ordered GaSe0.5S0.5 (P3m1) by vdW-DF2 => min. optical phonon freq. at Γ (imag. as negative) 19.65 cm^-1
TiPH (F-43m) by MACE-MPA-0 (machine-learned potential) => second-order elastic constant C11 107.6 GPa, second-order elastic constant C12 85.44 GPa, second-order elastic constant C44 -130.9 GPa
Lu2PbI2 (R-3m), -2.25% biaxial strain in the (0001) plane by BEEF-vdW => volume per atom 36.0 Å3/atom
niobium arsenide (I4_1md), (110)-plane biaxial strain: +1% by CHGNet 0.3.0 (machine-learned potential) => energy difference ΔE with respect to the unstrained lattice 1.573 meV/atom, mean in-plane stress σ∥ (positive = tensile) 1.310 GPa
Ta4CoSi (I422), -0.8% [110] uniaxial strain by HSE03+SOC => calculated energy gap 0.00 eV
Mg2Zn2CdO5 (Cm) by DFT-PBEsol => aggregate compressional wave velocity VP 5.922 km s⁻¹, transverse sound velocity vt of the polycrystalline aggregate 2.706 km s⁻¹, θD from elastic constants 390.6 K
SrBaNI (P-6m2) by DFT (r2SCAN) => volume per atom 29.4 Å3/atom
Mg2OS (Pmmn), +1.6% (001) biaxial strain, out-of-plane dimension fixed by hybrid DFT (HSE06) => calculated energy gap 4.19 eV
Ba2Zn2AsSbF2 (P4mm) by DFT (r2SCAN) => formation energy -2.05 eV atom⁻¹
methane (I-43m) by r2SCAN+D3(BJ) (remark: doubtful: two programs disagree under rVV10) => volume per atom 9.2 Å3/atom
ordered Ba0.75Ca0.25 (P-6m2) by DFT-PBEsol (remark: doubtful) => resistivity ρ at 300 K 102.3 μΩ·cm
PbGe8Si3 (P3m1), at a pressure of 2 GPa by DFT (r2SCAN) => volumetric strain -2.671 %
MgZnSe2 (P-4m2) by mBEEF => volume per atom 24.8 Å3/atom
MgAgSb (P63mc) by DFT-PBEsol => formation energy -0.21 eV atom⁻¹
VTiTaC3 (C2) by PBEsol+SOC => electronic density of states near the Fermi level (within about 0.4 eV) 0.406 states/eV per atom
SrGa2Ge2 (P-3m1) by hybrid DFT (HSE06) => calculated energy gap 0.00 eV
ordered BaS0.2Se0.8 (Immm) by PET-OMat-S (machine-learned potential) => incompressibility 36 GPa
K3HCl2 (P-3m1), -1.5% uniaxial strain along [11-20] by DFT (r2SCAN) => static dielectric constant ε0 5.6
AgIn2Sb (Cm) by BEEF-vdW => volume per atom 26.1 Å3/atom
scheelite lutetium orthovanadate by DFT (r2SCAN) => length of lattice vector a 4.970 Å, unit-cell parameter c 10.99 Å, ρ 7.093 g cm⁻³, mean nearest-neighbor separation 1.820 Å [lab value: LuVO4 (zircon type, I41/amd): density = 6.23 g/cm³]
Ruddlesden-Popper Ba4Pb3O10 by DFT-PBEsol (remark: without LO-TO splitting) => ω_max(Γ) 608 cm^-1
LaPtIn3 (I4mm), (001)-plane biaxial strain: +1% by hybrid DFT (HSE06) => calculated energy gap 0.00 eV
Y2RuSi (Amm2) by MACE-MPA-0 (machine-learned potential) => formation energy -0.63 eV atom⁻¹
Al2AsSb (I-42d) by DFT-PBEsol => volume per atom 25.8 Å3/atom
ordered Ba0.5Sr0.5O2 (Cmmm), (100)-plane biaxial strain: -0.5% by DFT (LDA) => energy difference ΔE with respect to the unstrained lattice 0.462 meV/atom, mean in-plane stress σ∥ (positive = tensile) -1.057 GPa
Cd4Cl3FAt4 (I-42m) by r2SCAN+rVV10+SOC => volume per atom 28.8 Å3/atom
Rb3AsSe4 (I-43m) by vdW-DF2 => electron band mass 0.80 m_0
VAu (P4/nmm), at 16 GPa by DFT (r2SCAN) => min. optical phonon freq. at Γ (imag. as negative) 123.9 cm^-1
ordered AlP0.6Sb0.4 (R3m) by PET-MAD-S 1.6 (machine-learned potential) => second-order elastic constant C44 34.20 GPa, ν_VRH 0.264, empirically predicted hardness HV 5.601 GPa, aggregate compressional wave velocity VP 5.939 km s⁻¹, transverse sound velocity vt of the polycrystalline aggregate 3.362 km s⁻¹, θD from elastic constants 386.7 K
Al3Ga2P3Se3 (Pmm2) by DFT-PBEsol => electron band mass 0.39 m_0
Cs2Ag2HfSe2S2 (C2) by rSCAN (remark: doubtful: it includes the strain energy of another functional's geometry) => formation energy -1.19 eV atom⁻¹
magnesium boron nitride (P4/mmm), -2.4% [110] uniaxial strain by PET-OMat-S (machine-learned potential) => volume per atom 10.8 Å3/atom [lab value: unstrained Mg3BN3 (P63/mmc): volume = 12.46 Å³/atom (diffraction)]